First-principles data

crystal & symmetry & system & theory & remark & result & experiment \\
\hline
Sr$_{2}$Sc$_{2}$O$_{5}$ & C2/m & - & MACE-MPA-0 (machine-learned potential) & without LO-TO splitting & highest-frequency Γ mode without LO–TO splitting 573 cm^-1 & - \\
Ag$_{4}$Al & I4/m & - & r2SCAN & - & ΔH$_{f}$ 0.0 eV atom⁻¹ & - \\
wolframite InTaO$_{4}$ & P2/c & +2.25% shear strain between [100] and [010] & DD-r²SCANH & - & calculated minimum direct band gap 6.369 eV & - \\
AgAu$_{2}$Cu$_{2}$ & C2/m & - & rev-vdW-DF2 & - & D(E) averaged from about 0.4 eV below to about 0.4 eV above E$_{F}$ 0.288 states/eV per atom & - \\
TiO & P$\bar{6}$2m & -1.6% biaxial strain in the (10-10) plane & AM05+U & - & V/N 10 Å³ per atom & unstrained TiO (Fm-3m): volume 9.89 Å³/atom (diffraction) \\
TiAs & P$\bar{6}$m2 & -1% biaxial strain in the (0001) plane & r2SCAN & - & unit cell dimension a 3.450 Å; c 3.365 Å; crystallographic density D$_{x}$ 5.878 g/cm3; average nearest-neighbor distance 2.607 Å; shortest As–X distance (X in the first shell) 2.607 Å; maximum distance from As to its first-shell neighbors 2.607 Å & - \\
VPd2Au & P4/mmm & -0.75% uniaxial strain along [100] & r2SCAN & - & c 7.930 Å; crystallographic density D$_{x}$ 12.73 g/cm3; average nearest-neighbor distance 2.669 Å; shortest Au–X distance (X in the first shell) 2.742 Å; maximum distance from Au to its first-shell neighbors 2.918 Å; mean transverse normal strain 0.239 % & - \\
CdGeTeO$_{6}$ & P312 & - & BEEF-vdW & - & ΔH$_{f}$ -1.3 eV atom⁻¹ & - \\
Ti$_{2}$MoAlN$_{2}$ & Imm2 & at 16 GPa & HISS & - & D(E) averaged from about 0.2 eV below to about 0.2 eV above E$_{F}$ 0.448 states/eV per atom & - \\
LiAg$_{2}$Sc$_{3}$O$_{6}$ & C2/m & - & AM05 & - & conduction-band effective mass 0.67 mₑ & - \\
MgIn$_{8}$ & I4/mmm & - & PET-OMat-S (machine-learned potential) & - & VRH shear modulus G 9.64 GPa; E$_{Hill}$ 26.59 GPa; elastic tensor component C$_{11}$ 53.87 GPa; elastic tensor component C$_{12}$ 27.70 GPa; elastic tensor component C$_{13}$ 30.10 GPa; elastic tensor component C$_{33}$ 46.18 GPa & - \\
ScInSe$_{2}$ & R$\bar{3}$m & - & SOGGA & - & V/N 24 Å³ per atom & - \\
Mg$_{4}$Pt$_{3}$AuGa$_{2}$ & C2 & +1% biaxial strain in the (001) plane & WC & - & D(E) averaged from about 0.2 eV below to about 0.2 eV above E$_{F}$ 0.321 states/eV per atom; E$_{strain}$ 2.023 meV atom⁻¹; average in-plane stress (σ$_{xx}$ + σ$_{yy}$)/2 (tensile > 0) 1.696 GPa & - \\
LiCa2AgBr6 & R3 & - & PBEsol+D3 & - & calculated minimum direct band gap 3.528 eV & - \\
AgCuAl6 & P4/mmm & - & EAM (force field) & - & V/N 16 Å³ per atom & - \\
YGaSe$_{2}$ & R$\bar{3}$m & - & PBEsol & without LO-TO splitting & highest-frequency Γ mode without LO–TO splitting 206 cm^-1 & - \\